Computed values

Q: What does r²SCAN give for InGaAlSb3 (P3m1)?
A: The density is 5.123 g/cm³, the mean distance to the nearest neighbour is 2.692 Å, the lattice constant a is 4.446 Å, the lattice constant c is 10.92 Å and the mean distance from the Sb site to its 4 nearest neighbours is 2.726 Å.

Task: estimate the PW91+U result for Sr2LaFeO6 (R-3).
Answer: computed band gap 0.8 eV

Task: estimate the PBEsol+U result for Rb2MnTe2 (Ibam).
Answer: largest spin moment on one atom 4.466 μB

Q: What does vdW-DF-C09 give for PbCaZrSnO6 (F-43m)?
A: The formation energy is -2.5 eV per atom.

Q: What does GGA-PBEsol give for Ti3VO8 (P-4m2) (P = 7.5 GPa)?
A: The net magnetic moment is 0.1 μB per atom.

In the lab, unstrained AgBr (rock-salt, Fm-3m) shows a zone-centre TO phonon of 79.6 cm⁻¹.
Q: What does DFT-LDA give for AgBr (Fm-3m) (on the lattice of AgCl) (remark: without LO-TO splitting)?
A: The highest zone-center phonon frequency is 145 cm⁻¹.

Task: estimate the r²SCAN result for ordered GaTe0.5S0.5 (Fmmm) (P = 4.5 GPa).
Answer: volume 23 Å³ per atom

Q: What does GGA-PBE give for Zn3S2Se (P3m1)?
A: The density is 4.409 g/cm³, the mean distance to the nearest neighbour is 2.375 Å, the lattice constant a is 3.919 Å, the lattice constant c is 9.606 Å and the mean distance from the Zn site to its 4 nearest neighbours is 2.401 Å.

Task: estimate the GGA-PBEsol result for LaCuMo2O6 (P4/mmm).
Answer: volume 12 Å³ per atom

Measurements on unstrained PbI2 (P-3m1) find a band gap of 2.53 eV (low temperature, exciton energy plus binding energy, exciton spectroscopy).
Task: estimate the PBE0 result for 2H-PbI2 (P-3m1) (-2.25% biaxial strain in the (0001) plane).
Answer: computed band gap 3.5 eV

Q: What does r²SCAN give for MnFe2Ni3 (C2/m)?
A: The density of states within about 0.4 eV of the Fermi level is 0.633 states/eV per atom, the spin polarisation near the Fermi level is -46.41 % and the largest spin moment on one atom is 3.382 μB.

Task: estimate the GGA-PBEsol result for TaNbAsP (Imm2).
Answer: density of states within about 0.2 eV of the Fermi level 0.164 states/eV per atom and mean Fermi velocity 3.231 10⁵ m/s

Q: What does PET-MAD-S 1.6+D3(BJ) (machine-learned potential) give for monoclinic InSe (C2/m) (+1.2% biaxial strain in the (001) plane)?
A: The energy relative to the unstrained cell is 1.601 meV/atom and the mean in-plane stress, positive in tension is 0.775 GPa.

Q: What does SevenNet-l3i5 (machine-learned potential) give for KLiNb2O6 (R3m) (R3m ordering, 40% unlike pairs)?
A: The energy relative to the R3 order is 284.1 meV/atom.

Q: What does r²SCAN give for a sheet of GeSe (-3% biaxial strain in its plane) (remark: doubtful: the k-points may have missed a band edge, or a crossing of bands)?
A: The computed smallest direct gap is 0.851 eV.

Q: What does GGA-PBEsol give for Ga3P2As (Cm)?
A: The hole mass (harmonic mean over directions) is 0.212 m_e.

Task: estimate the PET-OMat-S (machine-learned potential) result for InGaS3 (C2/m) (-1% biaxial strain in the (100) plane).
Answer: volume 23 Å³ per atom

Q: What does TPSS give for rock-salt ZrN (Fm-3m) (remark: without LO-TO splitting)?
A: The highest zone-center phonon frequency is 496 cm⁻¹.

Q: What does r²SCAN+rVV10 give for TaW2Mo (C2/m) (C2/m ordering, 67% unlike pairs) (remark: doubtful)?
A: The density of states within about 0.4 eV of the Fermi level is 0.407 states/eV per atom.

Q: What does GGA-PBEsol give for ordered Sn0.75Ge0.25O2 (Cmmm) (uniaxially strained by -1% along [010])?
A: The volume is 11 Å³ per atom.

Task: estimate the PBE+D3(BJ) result for PbSn9 (C2) (at 2 GPa).
Answer: computed band gap 0.0 eV

In experiments on H2CdO2 (P-3m1), the highest zone-centre phonon is 3607 cm⁻¹ (powder, infrared absorption).
Task: estimate the r²SCAN+D4 result for beta-H2CdO2 (remark: without LO-TO splitting).
Answer: highest zone-center phonon frequency 3779 cm⁻¹

Task: estimate the r²SCAN result for Co2MoVP4 (P-6m2).
Answer: density of states within about 0.2 eV of the Fermi level 0.406 states/eV per atom

Q: What does PBE+U give for CaCuO2 (P4/mmm)?
A: The density of states within about 0.2 eV of the Fermi level is 0.167 states/eV per atom and the mean Fermi velocity is 7.046 10⁵ m/s.

Task: estimate the GGA-PBEsol result for Pt2GaBi (Pmmn) (biaxially strained by -2% in the (001) plane).
Answer: volume 19 Å³ per atom

Task: estimate the DFT-LDA result for Na3AgO (Pm-3m) (biaxially strained by -2.4% in the (001) plane).
Answer: computed smallest direct gap 0.539 eV

Task: estimate the GGA-PBEsol result for RuWCN (P6_3mc).
Answer: formation energy 0.2 eV per atom

Task: estimate the GGA-PBE result for wurtzite SnC (biaxially strained by +1.5% in the (0001) plane).
Answer: mean electron effective mass 0.07 electron masses

As measured, CuAlO2 (R-3m) has a volume of 10.04 Å³/atom (diffraction).
Q: What does DFT-LDA give for CuAlO2 (P4mm)?
A: The volume is 10 Å³ per atom.

Q: What does MACE-MPA-0 (machine-learned potential) give for 211 MAX phase Hf2AlC?
A: The formation energy is -0.7 eV per atom.

Task: estimate the GGA-PBEsol result for LaYHf2O7 (Imma) (biaxially strained by +0.5% in the (100) plane).
Answer: computed band gap 3.7 eV

In the lab, Pd (Fm-3m) shows a bulk modulus of 189 GPa (fcc, 293 K, adiabatic).
Task: estimate the GGA-PBEsol result for fcc Pd.
Answer: bulk modulus 206 GPa